Calculated properties

rhombohedral Li2TaNbO6(11-20) surface [R-3, no. 148], 5.2 Å film; WC; electron affinity 3.09 eV
Sn2PtS3Se3, neutral Se vacancy (V_Se) (site 1 of 3) in a sheet, 27-atom cell; HSE06@PBE (remark: doubtful); electron affinity 4.51 eV
rhombohedral Bi2Te2Se [R-3m, no. 166], nanosheet, 1 layer; PBE+D3(BJ); electron affinity 4.44 eV
wolframite-type ScTaO4(010) surface [P2/c, no. 13], 17.0 Å film; B3LYP; electron affinity 2.24 eV
galena (PbS) [Fm-3m, no. 225], (001) facet, 9.0 Å film; AM05; electron affinity 3.46 eV; vs experiment: PbS (Fm-3m): electron affinity = 4.6 eV (300 K)
orthorhombic GeS [Pnma, no. 62], nanosheet, 1 layer; r2SCAN+rVV10; electron affinity 3.29 eV; vs experiment: GeS (Pnma): electron affinity = 4.11 eV (photoemission ionisation energy minus band gap)
tetragonal GeSiO4(001) surface [P-421m, no. 113], 11.2 Å film; PBEsol; electron affinity 5.50 eV
trigonal HgZnTe2(11-20) surface [P3m1, no. 156], 4.5 Å film; HSEsol; electron affinity 3.33 eV
hexagonal InS [P63/mmc, no. 194], nanosheet, 1 layer; HSE06@PBE; electron affinity 4.28 eV
CaBr2, film, in (001) orientation,, about 11 Å thick; HSE06; electron affinity 1.91 eV
low cristobalite (SiO2), (001) facet, 7.0 Å film; r2SCAN; electron affinity 4.24 eV; vs experiment: SiO2 (amorphous): electron affinity = 0.9 eV (298 K)
monoclinic MoSSe [C2/m, no. 12], nanosheet, 1 layer; PBE+D3(BJ); electron affinity 3.89 eV